With rev-vdW-DF2, we obtain for tetragonal NpOI in P4/nmm a maximum local spin moment of 3.893 μ_B.
With PBEsol, we obtain for a (11-20) thin film of V3PO7 (about 8 Å thick (on the ordered crystal's own axes)) a maximum local spin moment of 1.684 μ_B.
With r2SCAN+rVV10, we obtain for a (11-20)-oriented trigonal CsMnBiCl6 surface in P312 (6.8 Å film) a maximum local spin moment of 4.403 μ_B.
Calculations on a (110)-oriented tetragonal Cs4CrTe4 surface in I-42m (10.6 Å film) with PBEsol yield a maximum local spin moment of 2.198 μ_B.
Calculations on CuHgF5 in C2/m with LDA yield a maximum local spin moment of 0.000 μ_B.
With LDA+U, we obtain for tetragonal NiTaO4 in I41md a maximum local spin moment of 1.032 μ_B.
Calculations on FeVO4 in Imma with PBEsol yield a maximum local spin moment of 3.525 μ_B. Experimentally, FeVO4 (P-1) has an ordered moment of 4.51 μB (for Fe, the largest of three sites, along the ellipse's major axis, at 2 K, by neutron diffraction).
With r2SCAN, we obtain for CuMoO4 in Cmcm a maximum local spin moment of 0.709 μ_B.
With PBEsol, we obtain for orthorhombic Sr3MnN3 in Cmcm a maximum local spin moment of 1.341 μ_B.
With SOGGA, we obtain for hexagonal La3MnGaSe7 in P63 (remark: not the ground state) a maximum local spin moment of 4.210 μ_B.
With AM05+U, we obtain for triclinic Rb4CuSi2O7 in P-1 a maximum local spin moment of 0.566 μ_B.
Calculations on the (001) surface of MnSe2O5 in C2/c (7.6 Å film) with r2SCAN+rVV10 yield a maximum local spin moment of 4.396 μ_B.